r2SCAN gives Ta2Au3 [I4/mmm] an electronic density of states near the Fermi level (within about 0.2 eV) of 0.547 states/eV per atom.
MS-B86bl gives TiFe4In [#216] (remark: doubtful) an electronic density of states near the Fermi level (within about 0.2 eV) of 0.606 states/eV per atom, a spin polarization ratio near the Fermi energy of 9.43 % and a largest single-site spin moment (m_max) of 2.100 μ_B.
PBEsol gives Ba2AgAu4Sb3 [#115] (+0.75% uniaxial strain along [110]) an electronic density of states near the Fermi level (within about 0.2 eV) of 0.275 states/eV per atom, a strain energy of 0.091 meV per atom and a uniaxial stress σ (positive in tension) of 0.248 GPa.
PBEsol predicts that Nb2Ir2In [#127] has an electronic density of states near the Fermi level (within about 0.2 eV) of 0.562 states/eV per atom.
rev-vdW-DF2 predicts that Mn2IrCo3Ga2 [#115] has an electronic density of states near the Fermi level (within about 0.2 eV) of 0.576 states/eV per atom, a spin polarization ratio near the Fermi energy of 76.34 % and a largest single-site spin moment (m_max) of 2.804 μ_B.
LDA predicts that Mg4ZrAg5 [#123] (+1% biaxial strain in the (110) plane) has an electronic density of states near the Fermi level (within about 0.2 eV) of 0.485 states/eV per atom.
LDA (VWN)+SOC gives rock-salt NbC [Fm-3m] an electronic density of states near the Fermi level (within about 0.2 eV) of 0.372 states/eV per atom and a mean Fermi speed of 7.984 10⁵ m/s.
LDA predicts that CrRu3 [#59] has an electronic density of states near the Fermi level (within about 0.2 eV) of 0.988 states/eV per atom.
PBEsol gives Sr2FeWO6 (strontium iron tungstate) [#225] an electronic density of states near the Fermi level (within about 0.2 eV) of 0.191 states/eV per atom, a spin polarization ratio near the Fermi energy of -100 % and a largest single-site spin moment (m_max) of 3.623 μ_B. As measured, Sr2FeWO6 (P21/c) has an ordered moment of 3.86 μB (for Fe, 10 K, neutron powder diffraction).
AM05 predicts that Hg5Sn3 [#123] (remark: doubtful) has an electronic density of states near the Fermi level (within about 0.2 eV) of 0.426 states/eV per atom.
r2SCAN gives Nb2In [Cmcm] an electronic density of states near the Fermi level (within about 0.2 eV) of 0.596 states/eV per atom.
r2SCAN gives BaRu2Ge2 [#70] (at 3 GPa) an electronic density of states near the Fermi level (within about 0.2 eV) of 0.264 states/eV per atom.
HSE06 gives YNiAl4Ge2 [#166] an electronic density of states near the Fermi level (within about 0.2 eV) of 0.146 states/eV per atom.
HSE06 predicts that La5As4Sb [#139] (+0.75% biaxial strain in the (001) plane) has an electronic density of states near the Fermi level (within about 0.2 eV) of 0.040 states/eV per atom.
r2SCAN gives MnAu2Ag6 [#2] an electronic density of states near the Fermi level (within about 0.2 eV) of 0.303 states/eV per atom, a spin polarization ratio near the Fermi energy of -13.55 % and a largest single-site spin moment (m_max) of 4.135 μ_B.
HISS predicts that A15 niobium-tin has an electronic density of states near the Fermi level (within about 0.2 eV) of 1.137 states/eV per atom.
rev-vdW-DF2 gives FeSiO3 (ferrous metasilicate) [#51] (remark: doubtful: it relaxed to a cell whose proportions differ from the given one's by over 8%) an electronic density of states near the Fermi level (within about 0.2 eV) of 0.492 states/eV per atom, a spin polarization ratio near the Fermi energy of -94.58 % and a largest single-site spin moment (m_max) of 3.564 μ_B.
OFR2 predicts that Ti2Co4GeAl [#123] has an electronic density of states near the Fermi level (within about 0.2 eV) of 0.401 states/eV per atom, a spin polarization ratio near the Fermi energy of 89.73 % and a largest single-site spin moment (m_max) of 0.884 μ_B.
vdW-DF3-opt2 gives Zr5S4 [#87] (at 20 GPa) an electronic density of states near the Fermi level (within about 0.2 eV) of 0.469 states/eV per atom.
AM05 gives CsCd4Bi3 [P4/mmm] an electronic density of states near the Fermi level (within about 0.2 eV) of 0.173 states/eV per atom.
LDA gives Hf3S2Se2Te2 [#156] (+3.6% shear strain between [1-100] and [0001]) an electronic density of states near the Fermi level (within about 0.2 eV) of 0.230 states/eV per atom.
LAK gives Sc4PtAg3 [P4/mmm] an electronic density of states near the Fermi level (within about 0.2 eV) of 0.660 states/eV per atom.
LDA predicts that RuAu3Al4 [#123] (on the lattice of RuPt3Al4) has an electronic density of states near the Fermi level (within about 0.2 eV) of 0.358 states/eV per atom.
HISS predicts that Ir2Pd2SbAs [#99] has an electronic density of states near the Fermi level (within about 0.2 eV) of 0.112 states/eV per atom.
WC predicts that MoCo4Al5 [#123] (-2.4% biaxial strain in the (001) plane) has an electronic density of states near the Fermi level (within about 0.2 eV) of 0.504 states/eV per atom.
r²SCAN+rVV10+SOC predicts that LaIrIn2 [Cmcm] has an electronic density of states near the Fermi level (within about 0.2 eV) of 0.579 states/eV per atom.
LDA+U gives V6O [#162] an electronic density of states near the Fermi level (within about 0.2 eV) of 1.351 states/eV per atom.
PBEsol predicts that ε-Ag3Sn [#59] (-2% biaxial strain in the (100) plane) has an electronic density of states near the Fermi level (within about 0.2 eV) of 0.261 states/eV per atom, a strain energy of 6.033 meV per atom and a ⟨σ∥⟩ (tension positive) of -2.813 GPa.
MS2 predicts that WSi [#198] has an electronic density of states near the Fermi level (within about 0.2 eV) of 0.565 states/eV per atom.
LDA gives MgZn8 [I4/mmm] an electronic density of states near the Fermi level (within about 0.2 eV) of 0.287 states/eV per atom.
HSE06 predicts that CrOs3 [#59] has an electronic density of states near the Fermi level (within about 0.2 eV) of 0.598 states/eV per atom, a polycrystalline shear modulus in the Voigt-Reuss-Hill approximation of 226.9 GPa, a Hill-averaged Young's modulus of 575.3 GPa, a Poisson's ratio (Voigt–Reuss–Hill average) of 0.268, a polycrystalline P-wave velocity of 6.046 km s⁻¹ and an aggregate shear-wave velocity VS of 3.405 km s⁻¹.
MS0 gives Ba2IrPtSe6 [#225] (at 2 GPa) an electronic density of states near the Fermi level (within about 0.2 eV) of 1.097 states/eV per atom.